[LDA] U2N3 (P-3m1): ΔEf = -1.57 eV/atom [experiment: U2N3 (Ia-3): formation enthalpy -169 kcal/mol, or -1.47 eV/atom (298 K)]
[HSE06] Cu₂ZnSiS₄ (Pmn2₁): theoretical smallest direct gap = 2.728 eV [experiment: smallest direct gap 3.32 eV (wurtz-stannite, 300 K)]
[vdW-DF3-opt2] Cu₅Ge (R32), -0.75% uniaxial strain along [11-20]: density of states N(E) averaged over approximately EF ± 0.2 eV = 0.274 states/eV per atom
[r²SCAN] rosiaite-type NiSb2O6 (P-31m), at 4.5 GPa: net magnetic moment μ = 0.22 Bohr magnetons per atom
[HSE06] CuInTe₂ (I4̄2d), -2% biaxial strain in the (001) plane: a-axis length = 6.122 Å, lattice constant c = 12.79 Å, crystal density = 6.008 g cm⁻³, average nearest-neighbor distance ⟨dNN⟩ = 2.643 Å, shortest bond length from Cu to its first coordination sphere = 2.592 Å, longest Cu–X distance (X = first-shell neighbor) = 2.592 Å [experiment: unstrained CuInTe2 (chalcopyrite, I-42d): density 6.1 g/cm³; unstrained CuInTe2 (I-42d): a = 6.193, c = 12.423 Å (polycrystal, powder XRD)]
[CHGNet 0.3.0 (machine-learned potential)] MnSeO₄ (Cmcm), -1.5% biaxial strain in the (001) plane: energy relative to the unstrained structure = 1.373 meV/atom, mean in-plane stress σ∥ (positive = tensile) = -1.074 GPa
[r²SCAN+D4] C6H8Br4Hg2N2 (P-1): harmonic average of the effective mass of holes over crystal directions = 1.206 m₀
[GW (G0W0 from r²SCAN)] SnTeS₄ (P1̄), +0.5% biaxial strain in the (100) plane: theoretical smallest direct gap = 1.527 eV
[r²SCAN+D3(BJ)] YSiTe3 (P-31m): average volume per atom = 33.2 A^3/atom
[r²SCAN] BaSrCu₂S₂F₂ (P4mm): ΘD (elastic) = 322.7 K
[rev-vdW-DF2] Sb₃AsS₆ (P2₁/m): average volume per atom = 24.4 A^3/atom
[r²SCAN] Ti₄N₃ (I4/mmm), at 7.5 GPa: a-axis length = 4.176 Å, lattice constant c = 8.425 Å, crystal density = 5.278 g cm⁻³, average nearest-neighbor distance ⟨dNN⟩ = 2.049 Å, shortest bond length from N to its first coordination sphere = 1.994 Å, longest N–X distance (X = first-shell neighbor) = 2.106 Å